formula	space group	case	theory	remark	result	experimental value
ordered RbTa0.5Nb0.5O3	Fm-3m	-	PET-OMAD-S (machine-learned potential)	-	bulk modulus K 189 GPa	-
Ga5InP3As3	Pm	+2% uniaxial strain along [001]	GFN1-xTB (tight binding)	-	E_strain 2.515 meV/atom; uniaxial stress (tension positive) 1.709 GPa	-
ordered AlP0.25As0.75	R3m	-	GGA-PBE	-	heat of formation -0.52 eV per atom	-
InAuK2I6	P4/mmm	-	GGA-PBE	doubtful	electronic DOS in a window of about ±0.2 eV centered on the Fermi energy 0.110 states/eV per atom	-
Bi2Te3	R-3m	-	PBE+D3(BJ)	-	elastic modulus C33 48.03 GPa; elastic modulus C44 34.46 GPa; Poisson's ratio (Voigt–Reuss–Hill average) 0.241	C33 47.7 GPa (280 K, ultrasound), C44 27.38 GPa (single crystal, 300 K, sound velocity)
Ti2ZrN3	Immm	+0.5% biaxial strain in the (010) plane	PET-OMat-S (machine-learned potential)	-	mean atomic volume 10.6 Å3/atom	-
ordered Hf0.5Zr0.5Br1.5Cl1.5	P31m	at 1.5 GPa	DFT-LDA	-	mean atomic volume 24.4 Å3/atom	-
CuPt	Pm-3m	at 12 GPa	r²SCAN	-	electronic DOS in a window of about ±0.2 eV centered on the Fermi energy 0.950 states/eV per atom; average band velocity magnitude at EF 3.326 10⁵ m/s	-